Computed values

Formula	Symmetry	Case	Theory	Remark	Result	experiment
Zr5Te6	P-3m1, trigonal	niobium on the zirconium site (site 1 of 4), site fraction 1/15	AM05	-	average DOS within approximately ±0.4 eV of the Fermi level 0.666 states/eV per atom	-
W2Co	I4/mcm	(101) surface, 11.1 Å film	GGA-PBEsol	-	surface formation energy 3.76 J/m2	-
Y5CuTe4	I4/m	(110) surface, 13.4 Å film	r²SCAN	doubtful: the average over energy may be far from the value at the Fermi level itself, and can even change the other way	average DOS within approximately ±0.2 eV of the Fermi level 0.427 states/eV per atom	-
Mg2ScSn3	Cmmm	(100) surface, 9.0 Å film	r²SCAN	-	average DOS within approximately ±0.2 eV of the Fermi level 0.499 states/eV per atom	-
Ba2MgS2I2	I4/mmm, tetragonal	(100)-oriented surface, film 9.9 angstroms in thickness	vdW-DF3-opt1	-	EA 2.67 eV	-
BaMg2LaCo	P4/mmm	neutral Mg vacancy, 30-atom cell	r²SCAN	-	average DOS within approximately ±0.4 eV of the Fermi level 0.724 states/eV per atom	-
SrAu6Ge	R-3m, rhombohedral	(10-10)-oriented surface, film 9.9 angstroms in thickness	r²SCAN	-	computed E_gap 0.00 eV	-
InGa3N2As2	Cm, monoclinic	(010)-oriented surface, film 3.6 angstroms in thickness	HSE06	-	EA 3.11 eV	-
In2GaP2As	I-4m2, tetragonal	tin on the gallium site, site fraction 1/5	r²SCAN	-	computed maximum gap around the Fermi energy 0.610 eV; computed highest occupied to lowest unoccupied eigenvalue gap 0.000 eV	-
Hf6MnSn2	P-62m	neutral Hf vacancy (13-fold site), 27-atom cell	HSE06	-	average DOS within approximately ±0.4 eV of the Fermi level 0.581 states/eV per atom	-
MgAg2SiSe4	I-42m, tetragonal	-	AM05	doubtful: it includes the strain energy of another functional's geometry	enthalpy of formation -0.47 eV atom⁻¹	-
RbTlIn2I4	P2/m, monoclinic	-	mBEEF	-	enthalpy of formation -0.93 eV atom⁻¹	-
Zr5SnGe2	Fmmm, orthorhombic	zinc on the tin site, site fraction 1/4	r²SCAN	-	lattice parameter a 10.18 Å; lattice constant b 10.18 Å; lattice parameter c 12.71 Å; average distance from the dopant site to its 10 nearest neighbors 2.989 Å; change in average atomic volume -0.943 %	-
beta-CuI	P-3m1, trigonal	freestanding sheet, layer count 3	HISS+SOC	-	computed minimum vertical band gap 3.260 eV; mh* (harmonic average over directions) 0.383 m0	bulk CuI (F-43m): band gap 3.12 eV
Cu3Au-type Ni3Sn	-	arsenic on the tin site, site fraction 1/8	LDA	doubtful: it includes the strain energy of another functional's geometry	ΔE_sub -0.02 eV	-
MgZr2Al	P4/mmm, tetragonal	neutral aluminum vacancy, relative to the pure elements, supercell of 36 atoms	TM	doubtful: it includes the strain energy of another functional's geometry	formation energy 3.38 eV	-
CaMgF4	-	(001) film, about 8 Å thick (on the ordered crystal's own axes), with H for the outermost F	r²SCAN	-	computed minimum vertical band gap 5.272 eV	-
TaNbW6	Cmmm, orthorhombic	neutral niobium vacancy, relative to the pure elements, supercell of 32 atoms	GGA-PBEsol	-	formation energy 4.70 eV	-
MgI2	R-3m, rhombohedral	freestanding sheet, layer count 3	rVV10	-	EA 3.11 eV	-
Mn4Ir2Rh4Pt2AlGa3	Fmm2, orthorhombic	-	r²SCAN	-	average DOS within approximately ±0.4 eV of the Fermi level 0.220 states/eV per atom; spin polarization near EF 48.07 %; largest on-site spin moment 3.871 μ_B	-
Cd4ZnS4Te	I-4m2, tetragonal	arsenic on the sulfur site (next to 4 Cd), site fraction 1/12	GGA-PBEsol	-	ΔE_sub 1.99 eV	-
Cu2GeSSe2	Cm, monoclinic	gallium on the germanium site, site fraction 1/5	PET-OMat-S (machine-learned potential)	-	ΔE_sub -0.91 eV	-
YTi2Pd9	P4/mmm, tetragonal	copper on the palladium site (site 4 of 4), site fraction 1/18	HSE06	-	average DOS within approximately ±0.4 eV of the Fermi level 0.149 states/eV per atom	-
Hf2Sn2S5Se3	P3m1	As substituting for S (site 4 of 5), 1 in 15	rVV10	doubtful: the moment doesn't fit the electron count, so bands are partly filled on this k-mesh	net spin magnetization integrated over the cell 0.745 μ_B; largest on-site spin moment 0.126 μ_B	-